First-principles data

- B2Cl3I3 (No. 174): r²SCAN+D3(BJ) average volume per atom 35.0 A^3/atom
- V6NiGa (No. 200): GGA-PBEsol average volume per atom 12.7 A^3/atom
- HfSTe (No. 216): r²SCAN average volume per atom 28.3 A^3/atom
- Sc2S3 (Fddd): r²SCAN average volume per atom 21.4 A^3/atom
- PbGeAs2 (No. 122): MACE-MPA-0 (machine-learned potential) (remark: doubtful: it relaxed to a cell whose proportions differ from the given one's by over 8%) average volume per atom 27.8 A^3/atom
- B1 InSb, 1 GPa: MACE-MPA-0 (machine-learned potential) average volume per atom 28.0 A^3/atom [expt.: InSb (F-43m) at ambient pressure: volume = 33.98 Å³/atom (diffraction)]
- ZrHfO4 (R-3m): GGA-PBEsol average volume per atom 10.7 A^3/atom
- Pb2SnZnTe4 (No. 123), 6 GPa: r²SCAN average volume per atom 28.5 A^3/atom
- RbScTe2 (R-3m): AM05 average volume per atom 33.5 A^3/atom
- NbRu3O8 (C2/m), at 5 GPa: WC average volume per atom 10.6 A^3/atom
- Ni8Ga (No. 139): HSE06 (remark: doubtful: the cell isn't fully relaxed) average volume per atom 11.2 A^3/atom
- SrGeBr6 (Fm-3m): GGA-PBEsol average volume per atom 40.8 A^3/atom
- SnGe3S4 (Pmmm): PET-OMAD-S (machine-learned potential) average volume per atom 20.2 A^3/atom
- WZnAl2 (No. 139): PET-OMAD-S (machine-learned potential) average volume per atom 14.5 A^3/atom
- CaCd2P2 (P-3m1): LDA average volume per atom 20.9 A^3/atom [expt.: volume = 22.28 Å³/atom (diffraction)]
- Ti2Nb3MoC4 (No. 156): rMS-RPBEl average volume per atom 12.8 A^3/atom